Calculated properties

formula	space group	case	method	calculated band gap [eV]	lab value
ZrNb2Pt	P42/mmc	-	rSCAN	0.00	-
zinc-blende cadmium oxide	-	under 12 GPa	SCAN	0.00	CdO (Fm-3m) at ambient pressure: optical gap 2.5 eV
ZrTe2S6	C2/m	-1% (001) biaxial strain	r2SCAN0	2.13	-
Li2CdI4 (lithium cadmium iodide)	I-42m	-	B3LYP+SOC	3.96	-
Hg2Mg3S5 (mercury magnesium sulfide)	R3m	-	DFT-r2SCAN	1.31	-
Sb4Te4SeS	P2/m	-	TASK	0.59	-
MoPdGe (molybdenum palladium germanide)	P-62m	cell parameters taken from TiPdGe	DFT-HSE06	0.00	-
Pd2Cl5F3	Cm	-1.2% (001) biaxial strain	DFT-HSE06	1.25	-
Ru3As7P5	P1	+3% strain along the [010] axis, no transverse cell relaxation	PBE0	1.98	-
YAl2GaN4	Pm	-	r2SCAN0	4.41	-
YPb2BiO6 (yttrium lead bismuth oxide)	C2/m	cell parameters taken from YPb2SbO6	M06-SX	3.33	-
HgIn4As4Te	R3m	-	DFT-HSE06	0.00	-
intermetallic MgNiPtZn	F-43m	-	N12-SX	0.00	-
TaNbSi3C5	P3m1	at 3 GPa	PBEsol+DMFT	0.00	-
Mg7S2Se3Te2	R3m	-	DD-r2SCANH	2.97	-
MnFe2Si3 (manganese iron silicide)	Cmmm	cell parameters taken from MnFe2Ge3	HSE03	0.00	-
In4AlN5 (indium aluminum nitride)	R3m	-	DFT-HSE06	0.97	-
Ag2ZnTiS4 (silver zinc titanium sulfide)	I-4	-	r2SCAN+SOC	1.27	-
HfMoS3Te	P3m1	under biaxial strain of +1.6% in the (0001) plane, other dimensions fixed	DFT-HSE06	0.00	-
yttrium monocarbide	Cmcm	-	DFT-PBEsol	0.00	-
CuSnBiTe (copper tin bismuth telluride)	R3m	-	DFT (LDA)	0.00	-
BeGeN2	I-42d	-	DSH	5.06	BeGeN2 (Pmc21): band gap 4.9 eV (powder, diffuse reflectance)
Nb3WS8 (niobium tungsten sulfide)	C2/m	-	HISS	0.00	-
ferroelectric orthorhombic hafnium oxide	-	under uniaxial strain of -0.5% in the [100] direction	DFT-r2SCAN	4.94	unstrained HfO2 (phase not stated): band gap 5.9 eV